- ThCm₂O₅ in R-3m: r2SCAN compression modulus 150 GPa
- ScGdGe in I4/mmm: r2SCAN compression modulus 75 GPa
- In₉Co₂Cs in P6/mmm: r2SCAN compression modulus 56 GPa
- AuIn2SnP3 in P3m1: r²SCAN+rVV10 compression modulus 64 GPa
- rock-salt EuS in Fm-3m: r2SCAN compression modulus 55 GPa; vs measured: bulk modulus = 61 GPa (high-pressure compression)
- TiNa₂TeO₆ in R3: r2SCAN compression modulus 88 GPa
- Pt2CrO6 in P42/mnm: r²SCAN+U compression modulus 251 GPa
- Ga₅FeSc in P4/mmm: r2SCAN compression modulus 92 GPa
- TiVGaN in P-3m1: r2SCAN compression modulus 182 GPa
- Re₄GdGeSi in Amm2: r2SCAN compression modulus 165 GPa
- AlSbO4 in P-421m: r2SCAN compression modulus 221 GPa
- LaMoRu4Ge3 in I4mm: r2SCAN compression modulus 170 GPa
- Co₂MgP₂ in I4/mmm: r2SCAN compression modulus 156 GPa
- HgBaO₂ in P-6m2: r2SCAN compression modulus 52 GPa
- Cr₄NbHf in F-43m: r2SCAN compression modulus 223 GPa
- Li₂₅Na₈F₃₃ in P-3m1: r²SCAN+rVV10 compression modulus 72 GPa
- Cu₄Zr₃Si₄ in Immm: PBE compression modulus 147 GPa
- Ir₂Co₂TmB₄ in P4₂: PBE compression modulus 232 GPa
- 2H-NbLiS₂: r2SCAN compression modulus 86 GPa
- Zr₃Ga₂N₄ in R-3m: PBE compression modulus 95 GPa
- IrZrSi in Pnma: r2SCAN compression modulus 216 GPa
- hexagonal lithium zinc antimonide: r2SCAN compression modulus 51 GPa
- Ni₂KP in P6₃/mmc: r2SCAN compression modulus 64 GPa
- GdCo3Al2 in P6/mmm: r2SCAN compression modulus 125 GPa
- VHfC in P4/nmm: r2SCAN compression modulus 198 GPa
- PtCrSb in F-43m: r2SCAN compression modulus 122 GPa
- Re₂WVB₄ in Pmm2: r2SCAN compression modulus 349 GPa
- potassium triborate in P2₁/c: r²SCAN+rVV10 compression modulus 43 GPa
- scandium orthoniobate in P2₁/c: r2SCAN compression modulus 204 GPa
- BiIrSe in Pca21: r2SCAN compression modulus 130 GPa
- NiAs-type NiBi in P63/mmc: r2SCAN compression modulus 102 GPa
- CoBO3 in C2/c: r2SCAN compression modulus 288 GPa